{"compound": "MoMnCu6", "space_group": "P-6m2", "method": "MACE-MPA-0 (machine-learned potential)", "remark": "not the ground state", "E_f [eV/atom]": 0.22}
{"compound": "BaRhSi", "space_group": "P2₁3", "system": "-1% biaxial strain in the (110) plane", "method": "CHGNet 0.3.0 (machine-learned potential)", "strain energy Es [meV/atom]": 0.846, "average in-plane stress (σxx + σyy)/2 (tensile > 0) [GPa]": -0.546}
{"compound": "LuBr3", "space_group": "P63/m", "method": "rev-vdW-DF2", "calculated bandgap [eV]": 3.17}
{"compound": "In₄Al₂P₅As", "space_group": "P3m1", "system": "-0.8% biaxial strain in the (0001) plane", "method": "DFT (r2SCAN)", "atomic volume [A^3/atom]": 24.0}
{"compound": "TaNb₆WC₄", "space_group": "P3m1", "system": "-1% biaxial strain in the (0001) plane", "method": "PBEsol+DMFT", "largest lasting magnetic moment of any d shell in the paramagnetic regime [μB]": 0.067, "instantaneous d-shell moment (maximum over sites) [μB]": 1.685, "mass enhancement m*/m": 1.058}
{"compound": "PbHgTe₂", "space_group": "P4/mmm", "method": "DFT (PBEsol)", "atomic volume [A^3/atom]": 28.8}
{"compound": "ZrInAl2", "space_group": "P4/mmm", "method": "DFT (r2SCAN)", "D_calc [g/cc]": 5.759, "nearest-neighbor distance averaged over all atoms [angstrom]": 2.967, "unit cell dimension a [angstrom]": 4.261, "c lattice constant [angstrom]": 4.130, "average In-site bond length (12 nearest neighbors) [angstrom]": 2.982}
{"compound": "Ni₃AgCu₄In₄", "space_group": "P3m1", "method": "r2SCAN-L", "density of states within about 0.4 eV of the Fermi energy [states/eV per atom]": 0.448}
{"compound": "La4RhLi3", "space_group": "Pmm2", "method": "DFT (PBEsol)", "D_calc [g/cc]": 5.204, "nearest-neighbor distance averaged over all atoms [angstrom]": 2.884, "unit cell dimension a [angstrom]": 3.745, "cell length b [angstrom]": 4.914, "c lattice constant [angstrom]": 11.78, "avg. 1NN shell distance (Li site) [angstrom]": 3.007}
{"compound": "BaNi₂Zn₃", "space_group": "Cmcm", "method": "DFT (PBEsol)", "atomic volume [A^3/atom]": 17.3}
{"compound": "Ag7Al", "space_group": "Fm-3m", "method": "SG4", "E_f [eV/atom]": -0.05}
{"compound": "PtCu", "space_group": "Pm3̄m", "method": "hybrid DFT (HSE06)", "density of states within about 0.2 eV of the Fermi energy [states/eV per atom]": 0.391, "average vF [10⁵ m/s]": 7.813}
{"compound": "CsPCl₆", "space_group": "F4̄3m", "method": "SCAN", "E_f [eV/atom]": -1.13}
{"compound": "Mn2RuSn", "space_group": "F-43m", "system": "spins up-up-down-down", "method": "DFT (PBEsol)", "nearest-neighbor distance averaged over all atoms [angstrom]": 2.670}
{"compound": "NbMn₃Ga₂C₂", "space_group": "P3m1", "system": "no spin", "method": "DFT (r2SCAN)", "density of states within about 0.4 eV of the Fermi energy [states/eV per atom]": 0.918}
{"compound": "Ga2SSe2", "space_group": "C2/m", "system": "on the lattice of Sc2SSe2", "method": "DFT (PBEsol)", "remark": "doubtful", "hole effective mass (harmonic mean over directions) [m_0]": 0.555}
{"compound": "Fe₄Co₄PtNi", "space_group": "Amm2", "system": "at 15 GPa", "method": "DFT-LDA", "total magnetic moment per atom [μB/atom]": 1.33}
{"compound": "chalcopyrite CuAlSe₂", "space_group": "I4̄2d", "system": "-0.5% uniaxial strain along [001]", "method": "r2SCAN0", "remark": "doubtful: the differences between the cells may be largely numerical noise or rounding", "calculated bandgap [eV]": 3.27, "observed": "unstrained CuAlSe2 (I-42d): band gap 2.5 eV (optical absorption and thermoreflectance)"}
{"compound": "CoPt₃Ti₃Al", "space_group": "C222", "method": "EAM (force field)", "bulk modulus K [GPa]": 178}
{"compound": "Ca2CuRh3", "space_group": "R-3m", "method": "PET-OMat-S (machine-learned potential)", "lowest zone-centre optic mode frequency (negative when imaginary) [1/cm]": 95.61}
{"compound": "Rb4ZrTiSb4", "space_group": "I222", "method": "hybrid DFT (HSE06)", "atomic volume [A^3/atom]": 42.6}
{"compound": "Sr₂ZnO₂Cl₂", "space_group": "C2/m", "method": "mBJ", "remark": "doubtful", "hole effective mass (harmonic mean over directions) [m_0]": 3.284}
{"compound": "NbRhNi₂", "space_group": "P4/mmm", "method": "DFT (r2SCAN)", "D_calc [g/cc]": 10.07, "nearest-neighbor distance averaged over all atoms [angstrom]": 2.612, "unit cell dimension a [angstrom]": 3.694, "c lattice constant [angstrom]": 3.783, "average Nb-site bond length (12 nearest neighbors) [angstrom]": 2.633}
{"compound": "Hf₅Mo₂", "space_group": "I4/mmm", "system": "on the lattice of Ti5Mo2", "method": "DFT (r2SCAN)", "density of states within about 0.2 eV of the Fermi energy [states/eV per atom]": 1.043}
{"compound": "K₂MgCl₂Br₂", "space_group": "I4/mmm", "method": "SCAN", "effective mass of electrons [m_0]": 0.38}
{"compound": "AlMnPd₆", "space_group": "P4/mmm", "method": "MACE-MPA-0 (machine-learned potential)", "lowest zone-centre optic mode frequency (negative when imaginary) [1/cm]": 43.10}
{"compound": "Zn2SbTi3O8", "space_group": "R-3m", "system": "+2% biaxial strain in the (10-10) plane", "method": "optB88-vdW", "density of states within about 0.4 eV of the Fermi energy [states/eV per atom]": 0.372}
{"compound": "NiAuIn₄", "space_group": "P4/mmm", "method": "TM", "589 nm reflectivity [%]": 59.39, "refractive index at a wavelength of 589 nm": 3.439, "absorption index k at 589 nm": 3.764, "refractive index at a wavelength of 193 nm": 0.729, "absorption index k at 193 nm": 1.757}
{"compound": "CrCu₅", "space_group": "Cm", "method": "PBEsol+DMFT", "largest lasting magnetic moment of any d shell in the paramagnetic regime [μB]": 3.671, "instantaneous d-shell moment (maximum over sites) [μB]": 3.871}
{"compound": "CO2-III", "space_group": "Cmce", "method": "HSE06+D3", "D_calc [g/cc]": 1.607, "nearest-neighbor distance averaged over all atoms [angstrom]": 1.162, "c lattice constant [angstrom]": 6.561, "minimum pair distance r_min around C sites [angstrom]": 1.162, "observed": "CO2 (cubic, Pa-3): density 1.56 g/cm³ (194 K)"}
{"compound": "YNi2Ge2", "space_group": "I4/mmm", "method": "DFT (PBEsol)", "density of states within about 0.2 eV of the Fermi energy [states/eV per atom]": 0.667}
{"compound": "PdTaF₆", "space_group": "Fm3̄m", "method": "SOGGA", "E_f [eV/atom]": -2.39}